Computed values

[HSEsol] 2H-InAs, (11-20) slab, film thickness 4.3 Å: electron affinity = 3.37 eV; vs experiment: InAs (F-43m): electron affinity = 4.9 eV
[PBEsol] rhombohedral cadmium indium aluminum oxide (CdInAlO4) (#160), (11-20) slab, film thickness 8.3 Å: electron affinity = 4.71 eV
[PBEsol] trigonal tin silicide (SnSi3) (#156), (11-20) slab, 4.0 Å layer with hydrogen surface passivation: electron affinity = 2.82 eV
[PBEsol] NaCl-type NaI, (110) slab, film thickness 9.1 Å: electron affinity = 2.41 eV; vs experiment: NaI (Fm-3m): electron affinity = 1.5 eV
[PBEsol] trigonal scandium indium gallium oxide (ScInGa2O6) (#164), (10-10) slab, film thickness 8.6 Å: electron affinity = 4.50 eV
[TPSS] zinc-blende AlP (F-43m), (110) surface, 11.7 Å film: electron affinity = 4.42 eV
[PBEsol] rhombohedral lithium calcium magnesium silicide (Li4CaMgSi2) (#160), (11-20) slab, film thickness 9.0 Å: electron affinity = 3.27 eV
[PBEsol] monoclinic TiSc2SiO7 (#8), (010) slab, film thickness 8.7 Å: electron affinity = 2.54 eV
[PBE0@PBE] GeSb2SeTe3, sheet (remark: doubtful): electron affinity = 4.74 eV
[LDA] Hf3TiS8 (P2/m), sheet, 2 layers: electron affinity = 5.75 eV
[PBE] GaInSeTe, neutral Se-on-Te antisite defect (Se_Te) in a sheet, calculated in a cell of 36 atoms (remark: doubtful): electron affinity = 4.42 eV
[PBEsol] orthorhombic lead oxide (Pb2O3) (#63), (010) slab, film thickness 22.2 Å: electron affinity = 4.20 eV
[r²SCAN] rhombohedral mercury magnesium telluride (HgMgTe2) (#160), (11-20) slab, film thickness 4.6 Å: electron affinity = 3.40 eV
[revPBE+D3(BJ)] alpha-quartz SiO2, (10-10) slab, film thickness 11.4 Å: electron affinity = 4.58 eV; vs experiment: SiO2 (amorphous): electron affinity = 0.9 eV (300 K, approximate)
[r²SCAN] tetragonal Li4NH (#88), (110) slab, film thickness 8.5 Å: electron affinity = 1.32 eV
[AM05] orthorhombic GaInAsP (#26), (010) slab, film thickness 7.2 Å: electron affinity = 3.65 eV